Simulation summary

With r2SCAN, we obtain for monoclinic BiK<sub>3</sub>Se<sub>4</sub> (space group C2/m, #12) (in the Ag<sub>3</sub>BiSe<sub>4</sub> lattice) a N(E) within ~0.2 eV of E<sub>F</sub> of 0.533 states/eV per atom.
With HSE06, we obtain for orthorhombic PtK<sub>2</sub>O<sub>2</sub> (space group Cmc2<sub>1</sub>, #36) a calculated smallest direct gap of 3.626 eV.
Calculations on Y2Ir6B (space group Fm-3m) with r2SCAN+rVV10 yield an enthalpy of formation of -0.70 eV/atom.
Calculations on MgCd3Te4 (space group Pmm2) (+3.6% shear strain between [001] and [010]) with PBEsol (remark: without LO-TO splitting) yield a highest-frequency Γ mode without LO–TO splitting of 251 cm^-1.
With r2SCAN-L, we obtain for monoclinic GaNi<sub>4</sub>Nb (space group C2/m, #12) ((010)-plane biaxial strain: +1%) a N(E) within ~0.2 eV of E<sub>F</sub> of 0.727 states/eV per atom.
With HSE06, we obtain for low-pressure magnesium boron nitride ((0001)-plane biaxial strain: -2%) an a of 3.460 Å, a unit-cell parameter c of 16.18 Å, a density of 2.490 g/cm³, an avg. NN distance r<sub>NN</sub> of 1.729 Å, a minimum distance from B to its nearest neighbors of 1.335 Å and a longest B bond length in the first coordination shell of 1.335 Å. In experiments on Mg3BN3 (hexagonal, Mg3BN3(I), low-pressure phase, P63/mmc), the density is 2.4 g/cm³ (calculated from lattice parameters). In experiments on unstrained Mg3BN3 (P63/mmc), a = 3.545, c = 16.035 Å (diffraction).
Calculations on CaCdNH (space group P63mc) with B3PW91 yield a calculated band-gap energy of 2.53 eV.
With r2SCAN, we obtain for Ni3C (space group R-3c) an enthalpy of formation of 0.05 eV/atom. As measured, Ni3C (hexagonal, R-3c) has a formation enthalpy of 36 kJ/mol (298 K).
With PBEsol, we obtain for BaLi2AlS4 (space group I222) (on the lattice of BaAg2AlS4) (remark: doubtful) an electron-phonon interaction constant lambda of 0.969 and an electronic mean free path at T = 300 K of 1.578 nm.
With PET-OMat-S (machine-learned potential), we obtain for monoclinic AlYPAs (space group Cc, #9) a bulk modulus B of 61 GPa.
Calculations on Hg3NBr3 (space group Pm) with HSE06 yield a lowest ω<sub>opt</sub>(Γ) (< 0 if imaginary) of 17.43 cm^-1.
With HSE06, we obtain for hexagonal LuCsS<sub>2</sub> (space group P6<sub>3</sub>/mmc, #194) a calculated band-gap energy of 3.09 eV.
With PBEsol, we obtain for Sn5Ge2Si3 (space group Imm2) (-0.8% biaxial strain in the (100) plane) (remark: without LO-TO splitting) a highest-frequency Γ mode without LO–TO splitting of 398 cm^-1.
Calculations on orthorhombic IrRu<sub>5</sub>MoW (space group Amm2, #38) with PBEsol yield a bulk modulus B of 343 GPa.
With PET-OMat-S (machine-learned potential), we obtain for tetragonal ordered MgS<sub>0.6</sub>Se<sub>0.4</sub> (space group I-4m2, #119) an elastic tensor component C<sub>44</sub> of 24.45 GPa, a ν (Hill average) of 0.345, a polycrystalline longitudinal elastic wave velocity v<sub>l</sub> of 5.363 km/s, a polycrystalline shear wave velocity of 2.607 km/s and a θ<sub>D</sub>^el of 299.9 K.
With SevenNet-l3i5 (machine-learned potential), we obtain for tetragonal Mn<sub>2</sub>Sr<sub>2</sub>OSe<sub>2</sub>F<sub>2</sub> (space group I4/mmm, #139) a lowest ω<sub>opt</sub>(Γ) (< 0 if imaginary) of 55.52 cm^-1.
Calculations on monoclinic CuAuCs<sub>4</sub>As<sub>2</sub> (space group C2/m, #12) with HISS yield a calculated band-gap energy of 1.71 eV.
Calculations on tetragonal AlCa<sub>2</sub>Sr (space group P4/mmm, #123) with r2SCAN yield a density of 2.186 g/cm³, an avg. NN distance r<sub>NN</sub> of 3.400 Å, an a of 3.839 Å, a unit-cell parameter c of 10.04 Å and a ⟨d<sub>NN</sub>⟩ (Al site, 8-fold coordination) of 3.254 Å.
With r2SCAN, we obtain for monoclinic Nb<sub>2</sub>InLuO<sub>8</sub> (space group Cm, #8) a ⟨d<sub>NN</sub>⟩ (In site, 6-fold coordination) of 2.183 Å.
Calculations on cubic ZnAu<sub>3</sub> (space group Pm-3m, #221) with LDA yield a N(E) within ~0.2 eV of E<sub>F</sub> of 0.328 states/eV per atom.
Calculations on tetragonal CdNa<sub>2</sub>O<sub>2</sub> (space group I4/mmm, #139) with r2SCAN yield a calculated band-gap energy of 1.64 eV.
Calculations on rhombohedral Sn<sub>4</sub>CuPd<sub>2</sub> (space group R-3m, #166) with PET-OMAD-S (machine-learned potential) yield a lowest ω<sub>opt</sub>(Γ) (< 0 if imaginary) of 58.00 cm^-1.
With PBEsol, we obtain for trigonal TlMgO<sub>6</sub>I (space group P312, #149) (under an applied pressure of 12 GPa) (remark: without LO-TO splitting) a highest-frequency Γ mode without LO–TO splitting of 741 cm^-1.
With PBEsol, we obtain for tetragonal CuRuZr<sub>4</sub> (space group P4/mmm, #123) a bulk modulus B of 132 GPa.